Calculated properties

compound  space group  case  theory  remark  result  observed
Cs₆Cu₃MnTa₂Se₄S₈(001) slab  Fddd, orthorhombic  -  DFT-r2SCAN  -  IP 4.15 eV  -
Na₂Si₄O₉  C2/m, monoclinic  -  DFT-r2SCAN  -  total magnetic moment per atom 0.00 Bohr magnetons per atom  -
BaIn₂Te₄  I4̄, tetragonal  -  r²SCAN+rVV10  -  mass per unit volume 5.42 g/cm^3; atomization energy per atom 3.41 eV per atom  -
Ba3Sr9Bi4I12  Pm-3n  -  r²SCAN+rVV10  -  total magnetic moment per atom 0.00 Bohr magnetons per atom  -
V₂CuGa₄(001) slab  P4/mbm, tetragonal  -  DFT-r2SCAN  -  surface energy 1.69 J m-2  -
Mg₃Ni₂  P2₁/m, monoclinic  -  DFT-r2SCAN  -  G 25 GPa; Young's modulus 68 GPa  -
PtZn₃(112) slab  I4/mmm, tetragonal  sites: 1  RPA, on RPBE's structures  -  ΔE_H* (RPA) -0.20 eV  -
Sc₆Hf(CN₂)₂N₆  C2/m, monoclinic  -  DFT-r2SCAN  -  theoretical VBM–CBM gap 1.39 eV  -
TbCoP  P63/mmc  no spin  DFT-r2SCAN  -  heat of formation -1.09 eV per atom  -
MgMnMo₃O₈  P6₃mc, hexagonal  -  r²SCAN+U  -  incompressibility 168 GPa  -
Sb₂Se₃  P2₁/m, monoclinic  -  r²SCAN+rVV10  -  V/N 28.6 Å3/atom  Sb2Se3 (Pnma): volume 27.09 Å³/atom (diffraction)
K₁₅Ga₇Al₈O₂₈(NH₂)F₃  P1, triclinic  -  DFT-r2SCAN  -  hole polaron level depth (ε_pol − E_VBM) 2.77 eV; self-trapping energy of the hole polaron 1.31 eV  -
GdBO₃  Pnma, orthorhombic  -  DFT-HSE06  -  theoretical VBM–CBM gap 6.51 eV  -
LiNiAlI₆  R3, rhombohedral  -  DFT-r2SCAN  -  mass per unit volume 4.71 g/cm^3; energy above the convex hull of competing phases 45 meV/atom; atomization energy per atom 2.66 eV per atom  -
Ta₂N₃  P4̄m2, tetragonal  -  r²SCAN-L  -  heat of formation -1.18 eV per atom  -
Pd₃AlH  P4/mbm, tetragonal  point defect Heᵢ  DFT-r2SCAN  -  single-atom helium binding energy in the host -3.03 eV; effective volume of one added helium atom 8.6 Å^3; ΔM_tot of the cell on adding one He atom 0.00 μ_B  -
Hg₃Ti₅Br₁₀  Cm, monoclinic  -  rev-vdW-DF2  -  V/N 27.9 Å3/atom  -
Mg3AsN  R-3c  -  DFT-HSE06  -  theoretical VBM–CBM gap 2.28 eV  -
TaMo4Si  P42/mmc  (101) surface  DFT-r2SCAN  -  surface energy 2.62 J m-2  -
CdSnSbP  Cc, monoclinic  point defect Ag_Cd  a hydrogen-like model (on r²SCAN+rVV10's band mass)  a hydrogen-like estimate  distance of the deepest charge transition level from the closer band edge 0.02 eV; silver acceptor ionization energy 0.02 eV  -
CsHfVO5  Pna21  (011) surface  DFT-r2SCAN  may be polar  surface energy 0.79 J m-2  -
fergusonite-type NdTaO₄  -  -  DFT-HSE06  4f levels left out  theoretical smallest valence-to-conduction band separation at the same k-point 5.87 eV  -
BiBO₃  P2₁3, cubic  -  a fit to the RPA's screening (on r²SCAN's bands)  -  inverse screening length μ 1.31 Å⁻¹  -
Sr₂ZrSiO₆  Fm3̄m, cubic  -  DFT-r2SCAN  -  ion-clamped dielectric constant (r²SCAN) 4.03  -
LuMg₂Rh₂(001) slab  I4/mmm, tetragonal  sites: 2  RPA, on RPBE's structures  -  RPA adsorption energy of CO -0.11 eV  -
W₇ReSi₄  C2, monoclinic  -  DFT-r2SCAN  -  V/N 14.3 Å3/atom  -
HfZrO4  P212121  -  DFT-r2SCAN  -  ion-clamped dielectric constant (r²SCAN) 4.72  -
PbTiGe₄O₁₂  P3̄1m, trigonal  -  r²SCAN+rVV10  -  total magnetic moment per atom 0.00 Bohr magnetons per atom  -
Nb15MnC16  Im-3m  -  DFT-PBEsol  -  largest atom-resolved magnetic moment 2.27 μ_B; spontaneous magnetization 0.00 T; absolute DOS spin polarization at E_F 0.00 %; magnetic energy difference ΔE = E_other − E_FM (lowest-energy other order) -34 meV per magnetic atom  -
LiMn₂FeO₆  C2/m, monoclinic  -  r²SCAN+U  -  V/N 10.7 Å3/atom  -
KNH₂(111) slab  P2₁/m, monoclinic  -  DFT-r2SCAN  -  surface energy 0.13 J m-2  -
RhCu9Al8  P-3m1  -  DFT-r2SCAN  -  heat of formation -0.32 eV per atom  -